First-principles data

## ordered ZrSiTe0.5Se0.25S0.25 [#44]
r²SCAN results
electronic DOS in a window of about ±0.4 eV centered on the Fermi energy: 0.157 states/eV per atom

## LaHfAgN [#63]
SevenNet-l3i5 (machine-learned potential) results
lowest Γ-point phonon frequency excluding acoustic modes (imaginary reported as negative): 36.80 cm⁻¹

## Y2CoWO6 [#148], without spin polarization
HSE results
remark: doubtful: it includes the strain energy of another functional's geometry
energy relative to the ferromagnetically initialized state: 1969 meV per Co atom

## YCu2Sn2 [#129], +2% biaxial strain parallel to (001), zero out-of-plane strain
r²SCAN results
strain energy: 9.425 meV/atom
half-trace of the in-plane stress tensor (compression negative): 3.538 GPa

## CdAl2O4 [#11], (001) in-plane biaxial strain of +2%
DD-r²SCANH results
calculated VBM–CBM gap: 5.40 eV

## CuAlSSe [#7], P1 configuration, 50% heteroatomic pairs
GGA-PBEsol results
remark: doubtful: it relaxed to a cell whose proportions differ from the given one's by over 8%
relative energy vs. I212121 ordering: -1.686 meV/atom
orientationally averaged effective hole mass (harmonic average): 0.505 m_0

## Hf4AuGeC2 [#187]
r²SCAN results
formation energy per atom: -0.87 eV/atom

## beta-SbO2
GW (G0W0@r²SCAN) results
calculated direct gap Eg,dir: 4.144 eV
measured: SbO2 (Pna21): band gap 3.26 eV (powder, UV-vis absorption at room temperature)

## Cd5Zn2S6Se [#160], -2% [0001] uniaxial strain
r²SCAN results
mean transverse strain ε_trans: 0.633 %

## PdCd [#221], in the unit cell of PdIn
PBEsol+SOC results
electronic DOS in a window of about ±0.2 eV centered on the Fermi energy: 0.417 states/eV per atom

## RbCuAg2Se2 [C2/m]
HSE results
atomic volume: 32.0 Å^3/atom

## LaZn3Al [#107]
SevenNet-0 (machine-learned potential) results
atomic volume: 20.3 Å^3/atom

## WMoO6 [Cmmm]
TPSS results
remark: doubtful: the gap is so narrow that the bands may be inverted
me*: 0.22 m_0

## Co3Pd5 [#123]
DFT-LDA results
M_orb for the most magnetic atomic species: 0.093 μ_B
ν_VRH: 0.312
longitudinal sound speed in the polycrystalline material: 5.637 km s⁻¹
vt (polycrystal): 2.946 km s⁻¹
Debye temperature ΘD from the average sound velocity: 419.7 K

## Rb2ZnF2I2 [#139]
r²SCAN results
formation energy per atom: -2.04 eV/atom

## ordered SrNi2Mg1.5Zn1.5 [#10]
LAK results
remark: doubtful: it includes the strain energy of another functional's geometry
relative energy vs. Cmmm ordering: -13.79 meV/atom

## SnPt3Te8 [P-3m1], +2% biaxial strain in the (0001) plane
rev-vdW-DF2 results
atomic volume: 26.8 Å^3/atom

## VO2 [Pa-3]
r²SCAN+SOC results
electronic DOS in a window of about ±0.4 eV centered on the Fermi energy: 0.475 states/eV per atom
highest spin magnetic moment among all atomic sites: 1.135 μ_B
maximum absolute site-resolved orbital moment m_orb: 0.027 μ_B

## IrCo2Ni2Al5 [#160]
DFT-LDA results
remark: doubtful: it includes the strain energy of another functional's geometry
formation energy per atom: -0.71 eV/atom

## SrNi3O4 [#223]
GGA-PBEsol results
calculated VBM–CBM gap: 0.00 eV

## ordered Hf3.5Ti0.5CN [#25]
BEEF-vdW results
electronic DOS in a window of about ±0.4 eV centered on the Fermi energy: 0.510 states/eV per atom

## V2TiReS8 [#25], Pmm2 configuration, 57% heteroatomic pairs
DFT-LDA results
calculated VBM–CBM gap: 0.00 eV

## Li2HgSiS3Se [#8]
MACE-MPA-0 (machine-learned potential) results
formation energy per atom: -0.81 eV/atom

## MgPbSSe [R3m]
DFT-LDA results
formation energy per atom: -0.95 eV/atom